Simulation summary

* MnBi₂Se₄ (#12), (001) biaxial strain, ε∥ = -1.5%, ε⊥ = 0: DFT-PBEsol largest spin moment on one atom 4.043 μB, energy relative to the unstrained cell 4.625 meV/atom, mean in-plane stress, positive in tension -1.840 GPa; vs observed: unstrained MnBi2Se4 (C2/m): ordered moment 3.45 μB (single crystal, for Mn, 4.2 K, single-crystal neutron diffraction)
* antiferrodistortive strontium titanium oxide: PET-OMat-S (machine-learned potential) lowest optical phonon at the zone centre (negative if imaginary) -137.6 cm⁻¹
* CuScNF (#156): PET-MAD-S 1.6 (machine-learned potential) (remark: without LO-TO splitting) top optical phonon 618 cm-1
* BaSb₂ (#11), under uniaxial strain of +1.2% in the [001] direction: DFT-PBEsol (remark: doubtful) density of states within about 0.2 eV of the Fermi level 0.148 states/eV per atom